DFT results

LDA predicts that In substituting for Ga in Ga2Se2Te in I41md (1 in 12) (remark: doubtful: it includes the strain energy of another functional's geometry) has a substitution energy of 0.22 eV.
PBEsol predicts that Cs$_2$ScAgF$_6$ in Fm$\bar{3}$m, cubic has a mean atomic volume of 17.7 A^3/atom.
PBEsol gives Ga$_3$Al$_2$As$_5$ in I$\bar{4}$m2, tetragonal a mean atomic volume of 22.8 A^3/atom.
r2SCAN predicts that a neutral missing Cd atom in K$_6$CdTe$_4$ in P6$_3$mc, hexagonal (cell size N$_{atoms}$ = 44) has a total spin magnetic moment of the cell of 2 Bohr magnetons and a largest on-site spin moment of 0.313 Bohr magnetons.
optB86b-vdW gives an Al dopant on a Si site in Co$_3$Si$_2$ in P$\bar{3}$m1, trigonal (1 of 12 replaced) a density of states within about 0.4 eV of the Fermi energy of 0.580 states/eV per atom.
PBEsol predicts that an Al dopant on an In site in AgInSSe in I2$_1$2$_1$2$_1$, orthorhombic (1 of 8 replaced) has a calculated maximum gap around the Fermi energy of 0.237 eV and a calculated gap between the highest occupied and lowest unoccupied levels of 0.237 eV.
PET-OMat-S (machine-learned potential) predicts that Hf substituting for Ta in A15 Ta3Au in Pm-3n (1 in 24) has a substitution energy of -0.22 eV.
MS1 gives TaAs2 in I4/mmm (remark: doubtful: it includes the strain energy of another functional's geometry) an E$_{form}$ of -0.29 eV/atom.
HSE03 gives the (0 0 1) surface of Sr$_4$Ag in I4/m, tetragonal (thickness t = 6.0 Å) (remark: doubtful: it includes the strain energy of another functional's geometry) an E$_{surf}$ of 0.44 J m-2.
BLYP gives the (1 0 0) surface of La$_2$AgCu in Pmn2$_1$, orthorhombic (thickness t = 7.0 Å) a workfunction of 2.16 eV.
HSE06 gives a Cd dopant on a Pt site in fluorite-type PtSn$_2$ (1 of 8 replaced) (remark: doubtful) a density of states within about 0.4 eV of the Fermi energy of 0.357 states/eV per atom.
In the lab, Al0.8In0.2N (alloy, P63mc) shows a band gap of 4.24 eV (film, along c, 300 K, spectroscopic ellipsometry). r²SCAN+D3(BJ)-ATM predicts that a neutral missing N atom (next to 2 Al and 2 In) in InAl$_4$N$_5$ in Imm2, orthorhombic (cell size N$_{atoms}$ = 50) has a calculated maximum gap around the Fermi energy of 2.221 eV and a calculated gap between the highest occupied and lowest unoccupied levels of 0.833 eV.